Calculated properties

MnCuAl2 [P4/mmm]
functional: MACE-MPA-0 (machine-learned potential)
average volume per atom: 13.1 A^3/atom

trigonal hafnium(IV) telluride [P-3m1]
functional: optB88-vdW
average volume per atom: 31.8 A^3/atom

SnTe [R-3m], on the lattice of GeTe
functional: rVV10
GH: 30.88 GPa
E_Hill: 80.71 GPa
Poisson's ratio (Voigt–Reuss–Hill average): 0.307
longitudinal sound speed in the polycrystalline material: 3.990 km s⁻¹
transverse acoustic velocity vT in polycrystalline form: 2.105 km s⁻¹
Debye temperature from elastic constants: 227.2 K
measured: unstrained SnTe (Fm-3m): shear modulus = 20.8 GPa (isotropic average of measured elastic constants), Young's modulus = 51.2 GPa (ultrasonic pulse echo), Poisson's ratio = 0.267 (isotropic average of measured elastic constants), longitudinal speed of sound = 3.23 km/s (298 K), transverse speed of sound = 1838 m/s, or 1.838 km/s; unstrained SnTe (rock salt, Fm-3m): Debye temperature = 150 K (300 K)

MnP-type platinum monosilicide
functional: PET-MAD-S 1.6 (machine-learned potential)
average volume per atom: 15.2 A^3/atom
measured: volume = 14.79 Å³/atom (diffraction)

rhombohedral lanthanum aluminium oxide
functional: PBEsol
ΔHf: -3.42 eV per atom
measured: formation enthalpy = -1801.6 kJ/mol (perovskite, 298 K)

monoclinic Ga3AlN4 [Pm]
functional: PBEsol+D3
calculated band gap: 2.48 eV
measured: Al0.25Ga0.75N (alloy, amorphous): optical gap = 4.1 eV (film, from transmission cutoff near 300 nm, UV-visible transmission)

monoclinic HfZrGe2O8 [Pm]
functional: PBE
density: 6.630 g/cc
average nearest-neighbour interatomic distance: 1.962 Å
unit-cell parameter a: 4.660 Å
b-axis lattice constant: 3.110 Å
cell length c: 9.383 Å
cell angle beta (conventional cell): 90.04 deg

orthorhombic HfPtSi [Pnma], (001) plane strained biaxially by +3.6%
functional: PBEsol
elastic strain energy: 42.80 meV atom⁻¹
mean in-plane stress σ∥ (positive = tensile): 11.38 GPa

orthorhombic Ga2AlN3 [Immm], +0.5% strain applied along the [001] axis
functional: PBEsol
average volume per atom: 9.1 A^3/atom

hexagonal InGaSe3 [P6_3/mmc], fixed InGaS3 cell
functional: r²SCAN
remark: doubtful
density of states within about 0.2 eV of the Fermi energy: 0.010 states/eV per atom

cubic Ba2BiSbO6 [Fm-3m], ε_biax = +2.4% in the (001) plane, all other strains zero
functional: HSE06@PBE
calculated minimum direct band gap: 3.883 eV

monoclinic InAlGa2As2Bi2 [Pm]
functional: PBEsol
ΔHf: -0.07 eV per atom

tetragonal caesium superoxide [I4/mmm], (001) plane strained biaxially by +1%
functional: SevenNet-l3i5 (machine-learned potential)
remark: without LO-TO splitting
top zone-centre optical mode: 1108 cm^-1
measured: unstrained CsO2 (I4/mmm): highest zone-centre phonon = 1134 cm⁻¹ (powder, 295 K, Raman)

Ba3GeO5 [I4/mcm], +1.5% biaxial strain in the (001) plane, other dimensions held
functional: rigid-ion Morse (force field)
elastic strain energy: 2.958 meV atom⁻¹
mean in-plane stress σ∥ (positive = tensile): 1.720 GPa

OsTcO6 [P4/mmm], at 16 GPa
functional: PBEsol
remark: doubtful
maximum distance from Os to its first-shell neighbors: 1.825 Å

trigonal TaWMo3P5 [P3m1]
functional: MS2
remark: doubtful: it includes the strain energy of another functional's geometry
ΔHf: -0.59 eV per atom

alpha-quartz silicon(IV) oxide, (0001) plane strained biaxially by +2.25%
functional: GW (G₀W₀@PBE)
calculated minimum direct band gap: 9.122 eV
measured: unstrained SiO2 (P42/mnm): optical gap = 8.75 eV (single crystal, 290 K, optical absorption threshold)

orthorhombic ditantalum pentoxide [Cmmm], (100) plane strained biaxially by +1%
functional: RPBE
elastic strain energy: 3.959 meV atom⁻¹
mean in-plane stress σ∥ (positive = tensile): 4.309 GPa

CoAg2Al [P3m1]
functional: PET-OMat-S (machine-learned potential)
elastic modulus C44: 32.83 GPa
Poisson's ratio (Voigt–Reuss–Hill average): 0.346
longitudinal sound speed in the polycrystalline material: 4.315 km s⁻¹
transverse acoustic velocity vT in polycrystalline form: 2.095 km s⁻¹
Debye temperature from elastic constants: 282.0 K

MgZn3O4 [Amm2]
functional: PBE
ΔHf: -1.74 eV per atom

NbO2 [C2/m], +2.25% biaxial strain in the (001) plane
functional: PBE
unit-cell parameter a: 13.56 Å
b-axis lattice constant: 3.973 Å
cell length c: 6.792 Å
density: 4.889 g/cc
average nearest-neighbour interatomic distance: 1.964 Å
smallest first-neighbour distance of niobium: 1.788 Å
measured: unstrained NbO2 (I41/a): density = 5.9 g/cm³ (single crystal, 293 K)

tetragonal HfZrSi2O8 [I-4m2]
functional: HSE06
calculated band gap: 6.49 eV

orthorhombic Ru3Ni [Pmmm], under 7.5 GPa pressure
functional: rev-vdW-DF2
average volume per atom: 12.8 A^3/atom

Hf3W3Ga2 [R32], +0.5% biaxial strain in the (0001) plane
functional: PBE
ε⊥ (normal to the (0001) plane): -0.551 %